Calculated properties

1. ZrTiF6 [Fm-3m]: SOGGA (remark: not the ground state; doubtful: it includes the strain energy of another functional's geometry) E<sub>form</sub> -3.3 eV atom⁻¹
2. B1 calcium selenide, under uniaxial strain of +1% in the [111] direction: DFT-LDA calculated smallest direct gap 2.675 eV; vs measured: unstrained CaSe (Fm-3m): smallest direct gap = 4.9 eV (at an unstated temperature)
3. MoVSe4 [P-6m2]: DFT (PBEsol) net magnetization 0.1 μ_B/atom
4. TaNbRh2In [Cmcm]: HSE06 hybrid DFT calculated band-gap energy 0.0 eV
5. Mg<sub>2</sub>HgZnTe<sub>2</sub>Se<sub>2</sub> [No. 25]: DFT-LDA transverse elastic wave velocity in the polycrystal 1.736 km s⁻¹, θ<sub>D</sub> from the mean sound velocity 191.7 K
6. triclinic As₂OSeS [#1]: r2SCAN+D3(BJ) (remark: doubtful: the cells may differ in a second way, such as a distortion that only some of them made, so their differences needn't come from the stated change) calculated smallest direct gap 1.841 eV
7. BaIrNiAu [No. 160], constrained to the BaIrNiCu lattice: DFT (PBEsol) basal-plane ρ<sub>e</sub>-ph at 300 K 15.53 μΩ cm, ρ<sub>c</sub> (phonon-limited, 300 K) 46.22 μΩ cm, λ<sub>e</sub>-ph 0.184, electron MFP at 300 K 14.01 nm
8. Pb<sub>7</sub>CdTe<sub>8</sub> [No. 47]: HSE06 hybrid DFT E<sub>form</sub> -0.5 eV atom⁻¹
9. Zr<sub>4</sub>BN<sub>3</sub> [No. 221]: DFT (PBEsol) incompressibility 241 GPa
10. In<sub>3</sub>GaP<sub>2</sub>As<sub>2</sub> [No. 38]: DFT (PBEsol) (remark: doubtful: the gap is so narrow that the bands may be crossed or inverted) calculated band-gap energy 0.0 eV
11. HfSe<sub>2</sub>Br<sub>2</sub> [No. 12]: rVV10 incompressibility 27 GPa
12. Cu2ZnI2Cl2 [Cmm2]: r2SCAN meta-GGA mean Cl–neighbor distance (3 nearest neighbors) 2.354 Å
13. MnCoB [No. 46]: DFT-LDA volume 8 Å3/atom
14. NbIrIn [No. 189]: HSE12s density of electronic states g(E) within roughly 0.2 eV on either side of the Fermi level 0.324 states/eV per atom
15. Ta<sub>3</sub>W<sub>2</sub>Nb [No. 35]: optB88-vdW density of electronic states g(E) within roughly 0.2 eV on either side of the Fermi level 0.972 states/eV per atom
16. InAlPAs [R3m], at 1 GPa: DFT (PBEsol) volume 24 Å3/atom
17. Ca<sub>3</sub>S<sub>2</sub>Se [No. 164], (10-10)-plane biaxial strain: -2.4%: HSE06 hybrid DFT calculated band-gap energy 3.0 eV
18. Y<sub>2</sub>LuAlO<sub>6</sub> [No. 148]: TASK calculated smallest direct gap 6.066 eV
19. GeSi<sub>3</sub> [No. 187]: GFN1-xTB (tight binding) volume 23 Å3/atom
20. Li2BaCaBi2 [P-3m1]: r2SCAN meta-GGA (remark: doubtful: it includes the strain energy of another functional's geometry) E<sub>form</sub> -1.0 eV atom⁻¹
21. Hg<sub>2</sub>Ga<sub>2</sub>S<sub>3</sub>Se [No. 8], constrained to the In<sub>2</sub>Ga<sub>2</sub>S<sub>3</sub>Se lattice: r2SCAN+rVV10 density of electronic states g(E) within roughly 0.2 eV on either side of the Fermi level 0.415 states/eV per atom
22. Ta<sub>6</sub>NiPt<sub>3</sub> [No. 38], (100)-plane biaxial strain: -0.75%: HSE12s calculated band-gap energy 0.0 eV
23. AuSbAs [No. 156]: r2SCAN meta-GGA crystallographic density D<sub>x</sub> 9.901 g/cm^3, nearest-neighbor distance averaged over all atoms 2.754 Å, cell parameter a 3.947 Å, unit-cell parameter c 4.893 Å, mean bond length between the Au site and its 6 nearest neighbours 2.771 Å
24. magnesite (magnesium carbonate) [No. 167], (0001)-plane biaxial strain: +1.5%: WC hole effective mass m<sub>h</sub>* harmonically averaged over directions 3.123 m₀, E(ε) − E(0) 3.544 meV atom⁻¹, direction-averaged in-plane stress σ<sub>ip</sub> (positive for tension) 3.963 GPa